{"compound": "zincblende CdO", "system": "(110)-oriented surface, slab thickness = 9.0 Å", "method": "r2SCAN", "calculated min. direct gap [eV]": 0.748, "observed": "CdO (Fm-3m): smallest direct gap 2.22 eV (polycrystal, optical, degenerate n-type, annealed at 800 C, Burstein shifted, photocurrent spectroscopy)"}
{"compound": "TiO2(B)", "space_group": "C2/m", "system": "(001) surface, 18.8 Å film", "method": "PBEsol", "calculated min. direct gap [eV]": 2.789, "observed": "bulk TiO2 (anatase, I41/amd): smallest direct gap 3.98 eV (experiment quoted from earlier work)"}
{"compound": "ordered Cd0.5Zn0.5O", "space_group": "P3m1, no. 156", "system": "(11-20)-oriented surface, slab thickness = 6.9 Å", "method": "PBE", "calculated min. direct gap [eV]": 0.921}
{"compound": "Al2AsSb", "space_group": "R3m", "method": "PBE", "calculated min. direct gap [eV]": 0.361}
{"compound": "GaAlN2", "space_group": "P4/mmm", "system": "(110) surface, 6.2 Å film", "method": "LDA", "calculated min. direct gap [eV]": 1.142}
{"compound": "Al6As5P", "space_group": "Cm, no. 8", "system": "(010)-oriented surface, slab thickness = 18.1 Å", "method": "PBE+D3(BJ)", "calculated min. direct gap [eV]": 1.561}
{"compound": "chalcopyrite LiInTe2", "space_group": "I-42d, no. 122", "system": "(110)-oriented surface, slab thickness = 6.9 Å", "method": "HSE06", "calculated min. direct gap [eV]": 2.430, "observed": "bulk LiInTe2 (tetragonal, I-42d): band gap 1.5 eV (direct)"}
{"compound": "NaLi2Sc3N3Cl3", "space_group": "Cm, no. 8", "system": "(010)-oriented surface, slab thickness = 10.0 Å", "method": "HSEsol", "calculated min. direct gap [eV]": 3.470}
{"compound": "InGa2Se2S", "space_group": "Cm, no. 8", "method": "PBE0@PBE", "calculated min. direct gap [eV]": 2.134}
{"compound": "SnGe2SeTe2", "space_group": "P3m1, no. 156", "system": "(11-20)-oriented surface, slab thickness = 6.3 Å", "method": "HSE06@PBE", "calculated min. direct gap [eV]": 0.952}
{"compound": "InS", "space_group": "P63/mmc, no. 194", "system": "sheet, 1-layer", "method": "vdW-DF-C09", "calculated min. direct gap [eV]": 2.105, "observed": "bulk InS (β, orthorhombic): smallest direct gap 2.58 eV"}
{"compound": "SnPtS4", "space_group": "P2/m", "system": "sheet, 2 layers", "method": "rev-vdW-DF2", "calculated min. direct gap [eV]": 1.413}
{"compound": "SiO2", "system": "(100) film, about 8 Å thick, with S for the outermost O", "method": "HSE06", "calculated min. direct gap [eV]": 5.998}
{"compound": "CdS", "system": "(11-20) film, ~8 Å thick", "method": "PBEsol", "calculated min. direct gap [eV]": 1.851}
{"compound": "GaAl2P3", "space_group": "Cc, no. 9", "system": "(010)-oriented surface, slab thickness = 5.8 Å", "method": "HSE06@PBE", "calculated min. direct gap [eV]": 1.115}
{"compound": "KBiS2", "space_group": "R-3m", "system": "(11-20) surface, 10.2 Å film", "method": "RPBE", "calculated min. direct gap [eV]": 1.196, "observed": "bulk KBiS2 (alloy, Fm-3m): band gap 1.23 eV (diffuse reflectance)"}
{"compound": "ordered Ge0.5Si0.5O2", "space_group": "P21/c, no. 14", "system": "(010)-oriented surface, slab thickness = 4.4 Å", "method": "r2SCAN+D3(BJ)-ATM", "calculated min. direct gap [eV]": 3.984}
{"compound": "YAl4N5", "space_group": "C2/m, no. 12", "system": "(100)-oriented surface, slab thickness = 17.4 Å", "method": "HSE06", "calculated min. direct gap [eV]": 1.591}
{"compound": "CaF2", "space_group": "Fm-3m", "method": "HSE06@PBE", "calculated min. direct gap [eV]": 10.15, "observed": "smallest direct gap 12.1 eV (far-UV reflectance)"}
{"compound": "monoclinic InSe", "system": "sheet, 2 ML", "method": "PBE+D3(BJ)", "calculated min. direct gap [eV]": 1.681, "observed": "bulk InSe (rhombohedral, R3m): smallest direct gap 1.35 eV"}
{"compound": "ZrPt2Se3Te3", "space_group": "Cm, no. 8", "system": "sheet, 2 ML", "method": "r2SCAN+D3(BJ)", "remark": "doubtful: the gap is so narrow that the bands may be crossed or inverted", "calculated min. direct gap [eV]": 0.421}
{"compound": "w-InN", "system": "(10-10)-oriented surface, slab thickness = 15.5 Å", "method": "PBEsol", "calculated min. direct gap [eV]": 0.156, "observed": "bulk InN (P63mc): band gap 0.7 eV (photoluminescence)"}
{"compound": "HfSSe", "space_group": "P3m1, no. 156", "system": "sheet, 5 ML", "method": "HSE06@PBE", "calculated min. direct gap [eV]": 2.494}
{"compound": "ordered Hf0.5Ti0.5O2", "space_group": "P2/c, no. 13", "method": "HSEsol", "calculated min. direct gap [eV]": 4.427}
{"compound": "In3PAsSb", "space_group": "P3m1", "system": "(11-20) surface, 4.4 Å film", "method": "HSE03", "calculated min. direct gap [eV]": 2.120}
{"compound": "Ge2N2O", "space_group": "Cmc21, no. 36", "system": "(010)-oriented surface, slab thickness = 8.7 Å", "method": "HSE06@PBE", "calculated min. direct gap [eV]": 3.073}
{"compound": "BiSb3Se4Te2", "space_group": "Pm, no. 6", "system": "sheet, 1-layer", "method": "HSE06", "calculated min. direct gap [eV]": 1.511}
{"compound": "B1 RbF", "method": "PBE", "calculated min. direct gap [eV]": 5.580, "observed": "band gap 10.3 eV (rock salt, mostly low-temperature values)"}
{"compound": "ordered In0.5Al0.5P", "space_group": "Cm, no. 8", "system": "(010)-oriented surface, slab thickness = 6.0 Å", "method": "HSE06@PBE", "calculated min. direct gap [eV]": 1.949, "observed": "In0.5Al0.5P (alloy, F-43m): smallest direct gap 2.69 eV (film, 5 K)"}
{"compound": "antifluorite Li2Se", "system": "(111)-oriented surface, slab thickness = 3.4 Å", "method": "PBE0@PBE", "calculated min. direct gap [eV]": 4.615}
{"compound": "zincblende BP", "method": "HSE06", "calculated min. direct gap [eV]": 4.374, "observed": "BP (F-43m): smallest direct gap 4.25 eV (film, photo- and electroreflectance)"}
{"compound": "CuPt-type GaAs0.5Sb0.5", "system": "(11-20)-oriented surface, slab thickness = 8.5 Å", "method": "RPBE", "calculated min. direct gap [eV]": 0.893, "observed": "bulk GaAs0.5Sb0.5 (alloy, F-43m): band gap 0.81 eV"}